DFT results

stishovite (O2Si)
functional: PBEsol+D3(BJ)
formation energy: -2.88 eV atom⁻¹
experiment: formation enthalpy = -874.4 kJ/mol, or -3.0207 eV/atom (stishovite, 298 K)

B2NSb (space group P3m1)
functional: PBE
formation energy: 0.80 eV atom⁻¹

Al8Te2Se3S3 (space group P3m1)
functional: r²SCAN+rVV10
formation energy: -0.77 eV atom⁻¹

AuAgIn (space group F-43m)
functional: PET-OMAD-S (machine-learned potential)
formation energy: -0.04 eV atom⁻¹

Al3N8V3 (space group Pm)
functional: PBEsol
formation energy: -0.88 eV atom⁻¹

Al3CoRh4 (space group P3m1)
functional: PBEsol
formation energy: -0.46 eV atom⁻¹

t-HfO2
functional: LDA
formation energy: -4.02 eV atom⁻¹
experiment: HfO2 (monoclinic, P21/c): formation enthalpy = -1144.7 kJ/mol, or -3.9547 eV/atom (298 K)

Al2NAs (space group Cm)
functional: PBEsol
formation energy: -0.64 eV atom⁻¹

Ta3IrNi2 (space group Pmma)
functional: PBE
formation energy: -0.31 eV atom⁻¹

N2NbTa (space group Pmm2)
functional: revPBE
formation energy: -1.21 eV atom⁻¹

Cu2GaInO4 (space group P-3m1)
functional: PBE
formation energy: -1.14 eV atom⁻¹

HfSi4Ta3 (space group Pm)
functional: PBEsol
formation energy: -0.57 eV atom⁻¹

CGeSn2 (space group P-4m2)
functional: PBEsol
formation energy: 0.63 eV atom⁻¹

MoReTe4 (space group P-6m2)
functional: vdW-DF
remark: doubtful: it includes the strain energy of another functional's geometry
formation energy: 0.15 eV atom⁻¹

O2Sn (space group Fd-3m)
functional: PBEsol
formation energy: -1.16 eV atom⁻¹
experiment: O2Sn (tetragonal, P42/mnm): formation enthalpy = -580.7 kJ/mol (298 K)

NaSbTe2 (space group P3m1)
functional: PBE+D3(BJ)
formation energy: -0.25 eV atom⁻¹

AgCuI3K (space group Pmm2)
functional: SCAN
remark: doubtful: it includes the strain energy of another functional's geometry
formation energy: -0.79 eV atom⁻¹

rock-salt SZn (space group Fm-3m)
functional: rSCAN
remark: doubtful: it includes the strain energy of another functional's geometry
formation energy: -0.67 eV atom⁻¹
experiment: SZn (β, F-43m): formation enthalpy = -203 kJ/mol

BaIn6Zr (space group P4/mmm)
functional: LDA
remark: doubtful: it includes the strain energy of another functional's geometry
formation energy: -0.29 eV atom⁻¹

O6ScTi2Y (space group P3m1)
functional: SevenNet-l3i5 (machine-learned potential)
formation energy: -3.03 eV atom⁻¹

BrCl2Cu3 (space group Immm)
functional: PBE
formation energy: -0.20 eV atom⁻¹

Al4AsPSb2 (space group P3m1)
functional: PET-MAD-S 1.6 (machine-learned potential)
formation energy: -0.39 eV atom⁻¹

Mo2Re2S5Se3 (space group Pm)
functional: LDA
remark: doubtful: it includes the strain energy of another functional's geometry
formation energy: -0.67 eV atom⁻¹

Pb7S2Se5 (space group Immm)
functional: PET-MAD-S 1.6 (machine-learned potential)
formation energy: -0.69 eV atom⁻¹

CsF7NiZr (space group Cmcm)
functional: PBE+U
formation energy: -3.39 eV atom⁻¹

CrMg2Mn2O8 (space group Pmn21)
functional: PBE+U
formation energy: -2.31 eV atom⁻¹

InN2Sc (space group R-3m)
functional: PBEsol
remark: doubtful: it includes the strain energy of another functional's geometry
formation energy: -0.96 eV atom⁻¹

FeNi3 (space group R-3m)
functional: r²SCAN
remark: doubtful: it includes the strain energy of another functional's geometry
formation energy: 0.00 eV atom⁻¹

tetragonal O3PbTi (space group P4mm)
functional: r²SCAN
formation energy: -2.59 eV atom⁻¹
experiment: formation enthalpy = -1194 kJ/mol (298 K, Kubaschewski's thermochemical tables)

As2FeKNi (space group I-4m2)
functional: PBE
formation energy: -0.37 eV atom⁻¹

Hf4Pb4C5Ge3 (space group P3m1)
functional: vdW-DF-C09
remark: doubtful: it includes the strain energy of another functional's geometry
formation energy: 0.66 eV atom⁻¹

Al2Co2TiW (space group C2221)
functional: AM05
remark: doubtful: it includes the strain energy of another functional's geometry
formation energy: -0.35 eV atom⁻¹